cubic Rb$_{3}$PSe$_{4}$ (I$\bar{4}$3m) by PBEsol -> calculated band gap 1.81 eV
Ba2CdCaSe4 (P2/m), on the lattice of Ba2SrCaSe4 by PBEsol (remark: doubtful) -> mean electronic relative permittivity 6.861, long-wavelength refractive index (mean over directions) 2.619
L12 TiNi3 (Pm-3m) by r2SCAN (remark: doubtful: the average over energy may be far from the value at the Fermi level itself, and can even change the other way) -> density of states within about 0.2 eV of the Fermi level 0.398 states/eV per atom, mean Fermi velocity 2.137 10⁵ m/s
ScBiSb2Se2Te4 (Pm), +1.5% biaxial strain in the (010) plane by vdW-DF-C09 -> calculated band gap 0.59 eV
trigonal TlHgInCl$_{6}$ (P312) by PBEsol -> static permittivity 11.5
CsRbH4N2 (Pm), -3% biaxial strain in the (001) plane by PET-MAD-S 1.6+D3(BJ) (machine-learned potential) -> volume 15.3 Å³/atom
Zn5S2Te3 (I-4m2) by LDA -> hole mass (harmonic mean over directions) 0.231 m_e
trigonal CsInW$_{2}$O$_{8}$ (P$\bar{3}$m1) by PBEsol -> energy of formation -2.10 eV/atom
orthorhombic Ca$_{2}$ZnNi$_{2}$ (Immm) by PET-OMat-S (machine-learned potential) -> volume 19.2 Å³/atom
orthorhombic LaAl$_{3}$ (lanthanum trialuminide) (Pmmn) by PBEsol -> energy of formation -0.39 eV/atom; vs expt.: LaAl3 (P63/mmc): formation enthalpy = -176 kJ/mol (powder, direct calorimetry)
rhombohedral CuAgSn (R$\bar{3}$m) by GAM -> volume 21.5 Å³/atom
monoclinic RbCs$_{2}$K$_{2}$F$_{5}$ (C2/m) by PBEsol -> static permittivity 8.8
monoclinic SnPb$_{3}$S$_{3}$Se (Cm) by PET-OMat-S (machine-learned potential) -> volume 27.3 Å³/atom
tetragonal RuCu$_{8}$ (I4/mmm), at p = 12 GPa by r2SCAN -> lattice constant a 7.506 Å, lattice constant c 3.543 Å, density 10.14 g/cm³, mean distance to the nearest neighbour 2.465 Å, shortest distance from Ru to its first shell of neighbours 2.523 Å, longest distance from Ru to its first shell of neighbours 2.528 Å
full-Heusler MgPd$_{2}$Sb by PBEsol (remark: without LO-TO splitting) -> top optical phonon 235 cm-1
monoclinic Mg$_{2}$Hf$_{2}$AsP$_{3}$ (Pm) by HSE06 -> calculated band gap 0.00 eV